Computed values

layered hexagonal (held flat) AlN with Ca on 12.5% of the cation sites and compensating vacancies on 4.17% of the N sites, stress-free, one quasi-random Al42Ca6N46 cell
functional: PBEsol
remark: not checked against measurements
unit-cell dimension a: 3.366 Å
c: 4.270 Å

(Li, Ta)-codoped GaN in the rocksalt structure (4.17% and 4.17% of cation sites, respectively), stress-free, one quasi-random Ga44Li2Ta2N48 cell
functional: PBEsol
remark: not checked against measurements
unit-cell dimension a: 4.236 Å

zinc blende ZnO with Li on 16.7% of the cation sites and Sc on 16.7% of the cation sites, stress-free, one quasi-random Zn32Li8Sc8O48 cell
functional: r²SCAN
remark: not checked against measurements
unit-cell dimension a: 4.572 Å

rock salt AlN with Be on 25% of the cation sites and Ti on 25% of the cation sites, stress-free, one quasi-random Al24Be12Ti12N48 cell
functional: LDA
remark: not checked against measurements
unit-cell dimension a: 4.038 Å

AlN in the layered hexagonal phase constrained flat, with anion-site O at 6.25% and compensating cation vacancies at 2.08% of cation sites, clamped to the wurtzite phase's (0001) plane at +3% biaxial strain, Al47N45O3 cell
functional: LDA
remark: not checked against measurements
unit-cell dimension a: 3.182 Å
c: 4.200 Å

GaN, layered hexagonal, buckling suppressed by constraint, cation-site dopants Zn (16.7%) and Zr (16.7%), clamped to the wurtzite phase's (0001) plane at -2% biaxial strain, one quasi-random Ga32Zn8Zr8N48 cell
functional: r2SCAN+rVV10
remark: not checked against measurements
unit-cell dimension a: 3.201 Å
c: 5.261 Å

Hf₀.₅Zr₀.₅O₂ (polar orthorhombic, No. 29) doped with Sc and V on 9.38% and 9.38% of the cation sites respectively, stress-free, one quasi-random Hf13Zr13Sc3V3O64 cell
functional: HSE06
remark: not checked against measurements
unit-cell dimension a: 5.298 Å
lattice parameter b: 5.013 Å
c: 5.063 Å

(Li, Si)-codoped GaN in the rocksalt structure (4.17% and 8.33% of cation sites, respectively), stress-free, one quasi-random Ga42Si4Li2N48 cell
functional: PBEsol
remark: not checked against measurements
unit-cell dimension a: 4.201 Å

Hf₀.₅Zr₀.₅O₂ (polar orthorhombic, No. 29) doped with Mg and Ta on 6.25% and 12.5% of the cation sites respectively, stress-free, one quasi-random Hf13Zr13Ta4Mg2O64 cell
functional: r2SCAN+rVV10
remark: not checked against measurements
unit-cell dimension a: 5.236 Å
lattice parameter b: 5.008 Å
c: 5.044 Å

rock salt Al0.75Sc0.25N with As on 4.17% of the anion sites, stress-free, one quasi-random Al36Sc12N46As2 cell
functional: PBEsol
remark: not checked against measurements
unit-cell dimension a: 4.234 Å

AlN, layered hexagonal, buckling suppressed by constraint, cation-site dopants B (8.33%) and Gd (8.33%), stress-free, one quasi-random Al40B4Gd4N48 cell
functional: LDA
remark: not checked against measurements
unit-cell dimension a: 3.299 Å
c: 4.253 Å

vacancy-compensated Mg-substituted B1-GaN (dopant cation fraction 18.8%, 6.25% of N sites empty), stress-free, one quasi-random Ga39Mg9N45 cell
functional: LDA
remark: not checked against measurements
unit-cell dimension a: 4.228 Å

layered hexagonal (held flat) AlN with Ga on 16.7% of the cation sites and Lu on 16.7% of the cation sites, stress-free, one quasi-random Al32Ga8Lu8N48 cell
functional: PBEsol
remark: not checked against measurements
unit-cell dimension a: 3.402 Å
c: 4.361 Å

vacancy-compensated Na-doped Pca2₁ Hf₀.₅Zr₀.₅O₂, Na on 6.25% of cation sites and vacancies on 4.69% of O sites, stress-free, one quasi-random Hf15Zr15Na2O61 cell
functional: PBEsol
remark: not checked against measurements
unit-cell dimension a: 5.215 Å
lattice parameter b: 5.046 Å
c: 5.097 Å

ZB AlN containing 12.5% gallium and 12.5% gadolinium (cation basis), stress-free, one quasi-random Al36Ga6Gd6N48 cell
functional: LDA
remark: not checked against measurements
unit-cell dimension a: 4.466 Å

cubic zinc-blende ZnO with 33.3% of the cations substituted by Mn, stress-free, one quasi-random Zn32Mn16O48 cell
functional: r2SCAN+rVV10
remark: not checked against measurements; an electronic state is unsure
unit-cell dimension a: 4.600 Å

ZB AlN containing 6.25% magnesium and 2.08% molybdenum (cation basis), stress-free, one quasi-random Al44Mg3MoN48 cell
functional: r2SCAN+rVV10
remark: not checked against measurements
unit-cell dimension a: 4.393 Å

TaIr (Pmma)
functional: RPBE
remark: the lattice has imaginary phonons at 295 K in one or more functionals
length of lattice vector a: 13.9215 Å
b: 2.8911 Å
lattice constant c: 4.8799 Å
experimental value: a = 13.661, b = 2.83, c = 4.803 Å (diffraction, on the paper's own axes)

layered hexagonal phase of ZnO with a cadmium cation fraction of 25%, constrained to stay flat, clamped to the wurtzite phase's (0001) plane at +2% biaxial strain, one quasi-random Zn36Cd12O48 cell
functional: PBEsol
remark: not checked against measurements
unit-cell dimension a: 3.387 Å
c: 4.834 Å

ZB AlN containing 4.17% strontium and 4.17% titanium (cation basis), stress-free, one quasi-random Al44Sr2Ti2N48 cell
functional: LDA
remark: not checked against measurements
unit-cell dimension a: 4.395 Å

AlN, layered hexagonal, buckling suppressed by constraint, cation-site dopants Mg (8.33%) and Si (8.33%), clamped to the wurtzite phase's (0001) plane at -2% biaxial strain, one quasi-random Al40Mg4Si4N48 cell
functional: LDA
remark: not checked against measurements
unit-cell dimension a: 3.032 Å
c: 4.487 Å

polar orthorhombic Hf₀.₅Zr₀.₅O₂ (space group Pca2_1) with 6.25% of the cations replaced by Al and 3.12% of the anions replaced by H, stress-free, one quasi-random Hf15Zr15Al2O62H2 cell
functional: r2SCAN+rVV10
remark: not checked against measurements
unit-cell dimension a: 5.253 Å
lattice parameter b: 5.013 Å
c: 5.037 Å

halite-structured Al₀.₇₅Sc₀.₂₅N with a cation-site Be occupancy of 2.08% and an anion-site O occupancy of 2.08%, stress-free, one quasi-random Al35Sc12BeN47O cell
functional: LDA
remark: not checked against measurements
unit-cell dimension a: 4.135 Å

zinc blende Al0.67Sc0.33N with Zn on 4.17% of the cation sites and Hf on 4.17% of the cation sites, stress-free, one quasi-random Al28Sc16Hf2Zn2N48 cell
functional: PBEsol
remark: not checked against measurements
unit-cell dimension a: 4.562 Å

B1 MgO in which 2 Mg atoms are replaced by Nb and 6 more by Li, in 16 formula units, lowest arrangement found, stress-free, space group Fmmm, pseudocubic axes a ≤ b ≤ c
functional: r2SCAN+rVV10
remark: not checked against measurements
length of lattice vector a: 4.128 Å
b: 4.228 Å
lattice constant c: 4.228 Å
cell volume per formula unit: 18.45 Å3
maximum absolute deviation of the lattice angles α, β, γ from 90°: 0.3 °

layered hexagonal phase of GaN with a lutetium cation fraction of 33.3%, constrained to stay flat, clamped to the wurtzite phase's (0001) plane at +3% biaxial strain, one quasi-random Ga32Lu16N48 cell
functional: r²SCAN
remark: not checked against measurements
unit-cell dimension a: 3.466 Å
c: 4.802 Å

(Zn, Ge)-codoped GaN in the rocksalt structure (4.17% and 4.17% of cation sites, respectively), stress-free, one quasi-random Ga44Zn2Ge2N48 cell
functional: r²SCAN
remark: not checked against measurements
unit-cell dimension a: 4.222 Å

(001)-oriented SrTiO₃/SrZrO₃ perovskite superlattice, 3 and 1 cation planes in turn, stress-free, space group Pc, pseudocubic axes a ≤ b
functional: r2SCAN+rVV10
remark: not checked against measurements; its symmetry isn't settled
length of lattice vector a: 3.950 Å
b: 3.950 Å
lattice constant c: 3.955 Å
cell volume per formula unit: 61.71 Å3
mean octahedron–anion–octahedron bond angle: 167.8 °
maximum absolute deviation of the lattice angles α, β, γ from 90°: 0.1 °

B/F co-substituted anatase TiO₂ with 1 B on the Ti sublattice and 1 F on the O sublattice per 16 f.u., lowest arrangement found, stress-free, space group P1, the ideal anatase cell's axes a ≤ b
functional: LDA
remark: not checked against measurements
length of lattice vector a: 3.747 Å
b: 3.754 Å
lattice constant c: 9.383 Å
cell volume per formula unit: 32.99 Å3
maximum absolute deviation of the lattice angles α, β, γ from 90°: 0.9 °

rutile cell of 8 TiO₂ formula units with 1 Ti replaced with Mg and 1 O atom removed, lowest arrangement found, (101) film clamped to the lattice of MoO2, space group P1, the ideal rutile cell's axes
functional: PBEsol
remark: not checked against measurements; for one orientation of the dopants; the film keeps a shear from its dopants' order
length of lattice vector a: 4.627 Å
b: 4.846 Å
lattice constant c: 2.944 Å

TaAl3 (I4/mmm), D022 structure, under a constant hydrostatic pressure of 8 GPa
functional: RPBE
length of lattice vector a: 3.811 Å
lattice constant c: 8.444 Å

ZB ZnO containing titanium dopants on 4.17% of cation sites and compensating cation vacancies at a site fraction of 4.17%, stress-free, one quasi-random Zn44Ti2O48 cell
functional: LDA
remark: not checked against measurements
unit-cell dimension a: 4.495 Å